First-principles data

In the lab, KAuO2 (Pmmm) shows a volume of 15.75 Å³/atom (diffraction). DFT-PBEsol predicts that KAuO2 [P21/c] has a volume of 16.0 Å³/atom.